Calculations on CuVN2 in R-3m with r2SCAN+D3(BJ)-ATM yield an average DOS within approximately ±0.2 eV of the Fermi level of 0.400 states/eV per atom and an average band velocity magnitude at E_F of 2.419 10⁵ m/s.

With r2SCAN, we obtain for W2B (ditungsten boride) in I4/mcm (+4.5% uniaxial strain along [100]) a V/N of 12 Å3/atom. Experiment gives unstrained W2B (I4/mcm) a volume of 12.26 Å³/atom (diffraction).

With PBEsol, we obtain for LiBaN in P42/mmc a B_0 of 48 GPa.

Calculations on beta-mercury sulfide in F-43m (+3% biaxial strain in the (001) plane, other dimensions held) with WC (remark: doubtful: the pseudopotential, basis or grid may have caused an error; without LO-TO splitting) yield a highest phonon wavenumber at q = 0 (without LO–TO splitting) of 187 cm-1. In experiments on HgS (F-43m), the highest zone-centre phonon is 177 cm⁻¹ (film, optical spectra).

With WC, we obtain for BaSrTiS4 in P21/m (remark: doubtful: it includes the strain energy of another functional's geometry) a formation energy per atom of -1.8 eV per atom.

Calculations on NaH4WNS4 in I-4 with HSE06+D3 yield a lowest zone-centre optic mode frequency (negative when imaginary) of -80.45 cm-1.

With r2SCAN+SOC, we obtain for ScRhPtIn in I-4m2 a formation energy per atom of -1.0 eV per atom.

Calculations on MgLuCu2 in Fm-3m with r2SCAN yield a V/N of 17 Å3/atom.